Simulation summary

| Formula | Symmetry | System | expt. | Method | Remark | Result |
|---|---|---|---|---|---|---|
| Pt₃ZnO₆ | Cmmm, orthorhombic | - | - | AM05 | doubtful: the gap is so narrow that the bands may be inverted | electron band mass 1.32 mₑ |
| MgSb₂O₆ (magnesium antimonate) | P4₂/mnm, tetragonal | biaxial ε∥ = +3%, (001) plane | unstrained MgSb2O6 (P42/mnm): volume 10.97 Å³/atom (diffraction) | PET-OMat-S+D3(BJ) (machine-learned potential) | - | atomic volume 11.9 Å3/atom |
| RuCoNiSi₆ | Imm2, orthorhombic | - | - | DFT (PBEsol) | - | density of states within about 0.2 eV of the Fermi energy 0.345 states/eV per atom |
| TiMo₂ReS₈ | P3m1, trigonal | - | - | DFT (r2SCAN) | - | density of states within about 0.4 eV of the Fermi energy 0.254 states/eV per atom; degree of spin polarisation around EF 38.83 %; largest single-site spin moment (m_max) 0.622 Bohr magnetons |
| BaSnO₂ | Pma2, orthorhombic | using the PbSnO₂ cell parameters | - | HSE06@PBE | - | computed lowest direct bandgap 2.904 eV |
| CaGaGeH | P3m1, trigonal | ε_biax = +2% in the (0001) plane, all other strains zero | - | DFT (PBE) | doubtful | mean NN distance 2.127 angstrom |
| K2Ge2Se5 | P21/m | +6.75% shear strain between [001] and [010] | - | DFT (PBE) | - | mean NN distance 2.568 angstrom; shortest bond length from Ge to its first coordination sphere 2.303 angstrom; maximum distance from Ge to its first-shell neighbors 2.427 angstrom |
| GeSi₃O₈ | Pmmm, orthorhombic | shear strain of +2.25% between the [001] and [100] directions | - | SevenNet-l3i5 (machine-learned potential) | - | wavenumber of the lowest-lying optical phonon at the Brillouin zone centre (negative if imaginary) 191.2 cm^-1 |
| Ba₂AlTaO₆ (barium aluminum tantalate) | P4/mmm, tetragonal | - | - | DFT (PBEsol) | doubtful | average ε∞ 4.984 |
| K2CaC2O6 | R-3m | -3% biaxial strain in the (10-10) plane, other dimensions held | - | PBE0@PBE | - | computed electronic band gap 7.49 eV |
| NiTe₂V₂O₁₀ | P1̄, triclinic | - | volume 11.92 Å³/atom (293 K, diffraction) | PBE+U | - | atomic volume 12.3 Å3/atom |
| CoNi4Si10 | Immm | - | - | PW91 | - | atomic volume 13.5 Å3/atom |